Simulation summary

At the PBEsol level, YAu₂Al [#225] shows a formation enthalpy of -0.74 eV per atom.

At the r2SCAN level, Sr₄Sb₂O [#107] shows a formation enthalpy of -1.82 eV per atom.

According to r2SCAN, YScLu₄Ta₂O₁₄ [#12] has a formation enthalpy of -3.65 eV per atom.

At the r2SCAN level, GaB₂NP₂ [#156] shows a formation enthalpy of -0.52 eV per atom.

At the LDA level, PCl₃ [#173] shows a formation enthalpy of -0.86 eV per atom.

According to PBEsol, PtCu3 [R-3m] has a formation enthalpy of -0.05 eV per atom. In experiments on PtCu3 (Pm-3m), the formation enthalpy is -43.19 kJ/mol (powder, direct synthesis calorimetry).

At the r2SCAN level, Sc6Pd4AlIn [I4/mmm] shows a formation enthalpy of -0.79 eV per atom.

At the PBEsol level, AlAgCu4 [F-43m] shows a formation enthalpy of -0.02 eV per atom.